At the DFT-r2SCAN level, Cu2O (Pn-3m) (at 6 GPa) shows a volume of 12.3 A^3/atom. Experimentally, Cu2O (Pn-3m) at ambient pressure has a volume of 12.96 Å³/atom (diffraction). At the DFT-PBE level, ordered In0.25Ga0.25Al0.5N (P-42m) shows a min. optical phonon freq. at Γ (imag. as negative) of 152.1 cm⁻¹ and a relative permittivity ε_r (electronic contribution, averaged over directions) of 5.756. At the DFT-r2SCAN level, ordered AuIn0.5Ga0.5O2 (C2/m) (-3% axial strain in the [001] direction) shows a volume of 13.2 A^3/atom. At the DFT-PBE level, hexagonal Li3P shows a calculated direct gap E_g,dir of 2.119 eV. At the DFT-PBE level, orthorhombic NiGe (+1% (001) biaxial strain) shows a volume of 13.9 A^3/atom. When unstrained NiGe (Pnma) is measured, the volume is 13.40 Å³/atom (diffraction). At the TPSS level, GeZrO4 (P21/m) shows a calculated band gap E_g of 3.82 eV. At the MACE-MPA-0 (machine-learned potential) level, TaW2Cr2 (I4/mmm) shows an elastic modulus C44 of 69.57 GPa. At the MACE-MPA-0 (machine-learned potential) level, YMn2Ge2C (P4/mmm) shows an E_form of -0.41 eV atom⁻¹. According to DFT-r2SCAN, GeSO3 (P21/m) has a min. optical phonon freq. at Γ (imag. as negative) of 69.72 cm⁻¹. At the DFT-PBE level, In2Y3Al3N8 (Pm) shows a volume of 14.4 A^3/atom. According to rev-vdW-DF2, Zn2HfGeO6 (R3) (at 4 GPa) (remark: doubtful) has a m_h* (harmonic average over directions) of 3.091 m0. According to DFT-PBEsol, β-Si3N4 (P63 before optimization) has an elastic modulus C33 of 533.7 GPa, an elastic modulus C44 of 96.89 GPa and a total energy with respect to the P63/m structure of -0.02 meV/atom. Experimentally, it has a C33 of 600 GPa (β, whiskers) and a C44 of 108 GPa (single crystal, Brillouin scattering). At the DFT-PBE level, greenockite (CdS) (+4.5% shear, axes [11-20] and [0001]) shows an electron effective mass m* of 0.12 m0. Experimentally, unstrained CdS (wurtzite, P63mc) has an electron mass of 0.21 m_e (300 K). At the PET-MAD-S 1.6 (machine-learned potential) level, CuNa2SbI6 (P4/m) shows an elastic modulus C44 of 7.49 GPa, a Voigt-Reuss-Hill Poisson ratio ν_VRH of 0.372, a longitudinal wave velocity of the polycrystalline aggregate of 2.714 km s⁻¹, a transverse sound velocity v_t of the polycrystalline aggregate of 1.224 km s⁻¹ and a Debye characteristic temperature from elastic data of 123.8 K. At the GW (G0W0 from PBE) level, rocksalt PbTe (Fm-3m) (at 3 GPa) shows a calculated band gap E_g of 0.75 eV. Experiment gives PbTe (rock-salt, Fm-3m) at ambient pressure a band gap of 0.3 eV. At the SevenNet-l3i5 (machine-learned potential) level, Ag3Bi2SbSe6 (P-3m1) shows a bulk modulus K of 56 GPa. At the DFT (LDA) level, ordered In0.5Ga0.5P0.5As0.5 (I212121) (-1.5% axial strain in the [010] direction) shows a calculated band gap E_g of 0.23 eV. According to SevenNet-0 (machine-learned potential), In5AlN3As3 (Cm) has an E_form of -0.06 eV atom⁻¹. At the DFT-PBEsol level, Pb2AlTaO6 (P4/mmm) shows a m_h* (harmonic average over directions) of 0.470 m0. At the DFT-PBE level, beta-NiAl (+1.6% (110) biaxial strain) shows a volume of 12.4 A^3/atom. In the lab, unstrained NiAl (Pm-3m) shows a volume of 11.96 Å³/atom (diffraction). According to DFT-PBEsol, GeBiGaS4 (I-4m2) (remark: doubtful) has a DOS within ~0.2 eV of E_F of 0.142 states/eV per atom. At the DFT-PBE level, RbLuSe2 (R-3m) shows a lattice parameter a of 4.165 Å, a cell parameter along the c axis of 23.93 Å, a density of 5.797 g/cc, a nearest-neighbor distance averaged over all atoms of 2.997 Å, a shortest Lu–neighbor distance in the first coordination shell of 2.850 Å and a distance from lutetium to the furthest atom in its first coordination sphere of 2.850 Å. As measured, it has a = 4.129, c = 23.614 Å (153 K, diffraction). According to DFT (LDA), TiVO4 (I-4m2) has a magnetization M of 0.14 μ_B/atom. According to DFT-r2SCAN, Co3PdSi4 (R3) (+1% axial strain in the [0001] direction) has a DOS within ~0.2 eV of E_F of 0.414 states/eV per atom, a strain-induced change in total energy of 0.964 meV/atom and a uniaxial tensile stress (negative in compression) of 2.587 GPa.